HISS gives Sr2Cu [Pnnm] (remark: without LO-TO splitting) an ω_max(Γ) of 128 1/cm.

DFT-PBEsol gives ScAg2Al3 [P6/mmm] (remark: without LO-TO splitting) an ω_max(Γ) of 470 1/cm.

r2SCAN+D3(BJ) predicts that gallium selenide (GaSe) [P63/mmc] (at the lattice parameters of GaS) (remark: without LO-TO splitting) has an ω_max(Γ) of 337 1/cm. Experimentally, unstrained GaSe (hexagonal layered (beta), P63/mmc) has a highest zone-centre phonon of 306.4 cm⁻¹ (single crystal, Raman scattering).

PET-MAD-S 1.6 (machine-learned potential) gives LiCu3TiTe4 [P-43m] (remark: without LO-TO splitting) an ω_max(Γ) of 311 1/cm.

DFT-r2SCAN predicts that ZnPb2Se3 [P-3m1] (remark: without LO-TO splitting) has an ω_max(Γ) of 163 1/cm.

DFT-r2SCAN predicts that GaB3As2PSb [Cm] (remark: without LO-TO splitting) has an ω_max(Γ) of 674 1/cm.

optB88-vdW predicts that 3R-niobium disulfide (+0.75% shear, axes [11-20] and [1-100]) (remark: without LO-TO splitting) has an ω_max(Γ) of 376 1/cm. Measurements on unstrained NbS2 (3-layer polytype, R3m) find a highest zone-centre phonon of 450 cm⁻¹ (Raman spectroscopy).

HSE12s+SOC predicts that cubic BaMoO3 (-3% [111] uniaxial strain) (remark: without LO-TO splitting) has an ω_max(Γ) of 572 1/cm.

DFT-PBEsol predicts that LaPt2Ge2 [I4/mmm] (remark: without LO-TO splitting) has an ω_max(Γ) of 233 1/cm.

DFT-PBEsol gives Hf3ZrTi2Au3Cu3 [Cmm2] (+1.2% [001] uniaxial strain) (remark: without LO-TO splitting) an ω_max(Γ) of 252 1/cm.

r2SCAN+D3(BJ)-ATM predicts that silicon disulfide (SiS2) [P3221] (at 3 gigapascals) (remark: without LO-TO splitting) has an ω_max(Γ) of 565 1/cm. Experimentally, SiS2 (bulk chain structure of edge-sharing tetrahedra, Ibam) at ambient pressure has a highest zone-centre phonon of 630 cm⁻¹ (Raman).

PET-MAD-S 1.6 (machine-learned potential) gives Li2ZnGeS4 [I-42m] (remark: without LO-TO splitting) an ω_max(Γ) of 415 1/cm.

HSE06+D3 predicts that ScBrI2 [Cm] (remark: without LO-TO splitting) has an ω_max(Γ) of 342 1/cm.

PET-OMat-S (machine-learned potential) predicts that MgSbS2Br [C2/m] (remark: without LO-TO splitting) has an ω_max(Γ) of 325 1/cm.

DFT-HSE06 predicts that In2Al3GaAs4P2 [Cm] (at 4 GPa) (remark: without LO-TO splitting) has an ω_max(Γ) of 417 1/cm.

rVV10 predicts that Ca2IrNi [R3m] (remark: without LO-TO splitting) has an ω_max(Γ) of 247 1/cm.

DFT-PBEsol gives CsAgF2 [R-3m] (at the lattice parameters of RbAgF2) (remark: without LO-TO splitting) an ω_max(Γ) of 533 1/cm.

PET-OMat-S (machine-learned potential) gives dititanium nitride (Ti2N) [Pmmn] (remark: without LO-TO splitting) an ω_max(Γ) of 598 1/cm.

DFT-PBEsol predicts that Ti5WIn2 [I4/mmm] (remark: without LO-TO splitting) has an ω_max(Γ) of 256 1/cm.

r2SCAN+D3(BJ) gives SrCdAsI [R-3m] (at the lattice parameters of SrZnAsI) (remark: without LO-TO splitting) an ω_max(Γ) of 202 1/cm.

SevenNet-l3i5 (machine-learned potential) gives CaLa2ZrO6 [R3] (remark: without LO-TO splitting) an ω_max(Γ) of 611 1/cm.

rev-vdW-DF2 predicts that TeS2 [R-3m] (remark: without LO-TO splitting) has an ω_max(Γ) of 288 1/cm.

DFT-PBEsol gives Au2AgSn2 [P3m1] (remark: without LO-TO splitting) an ω_max(Γ) of 135 1/cm.

DFT-PBEsol gives InAlAsP [P2221] (remark: without LO-TO splitting) an ω_max(Γ) of 392 1/cm.

DFT-PBEsol predicts that GaAl4N2P3 [I-4m2] (+1.6% biaxial strain parallel to (001), zero out-of-plane strain) (remark: without LO-TO splitting) has an ω_max(Γ) of 559 1/cm.

DFT-r2SCAN predicts that L12 Pt3Ag (-1% [110] uniaxial strain) (remark: without LO-TO splitting) has an ω_max(Γ) of 202 1/cm.

DFT-HSE06 gives C15 TiCo2 [Fd-3m] (ε_biax = +2% in the (110) plane) (remark: without LO-TO splitting) an ω_max(Γ) of 376 1/cm.

DFT-HSE06 predicts that BaPt2In2 [I4/mmm] (at 3 gigapascals) (remark: without LO-TO splitting) has an ω_max(Γ) of 162 1/cm.

PET-OMat-S (machine-learned potential) gives ε-iron (remark: without LO-TO splitting) an ω_max(Γ) of 294 1/cm.

DFT-HSE06 gives FrAlO2 [Fd-3m] (remark: without LO-TO splitting) an ω_max(Γ) of 873 1/cm.

DFT-r2SCAN predicts that monoclinic tungsten diphosphide (-3% [100] uniaxial strain) (remark: without LO-TO splitting) has an ω_max(Γ) of 518 1/cm. Experiment gives unstrained WP2 (C2/m) a highest zone-centre phonon of 508 cm⁻¹ (single crystal, Raman scattering).

PET-MAD-S 1.6 (machine-learned potential) predicts that TiPt2 [Immm] (remark: without LO-TO splitting) has an ω_max(Γ) of 218 1/cm.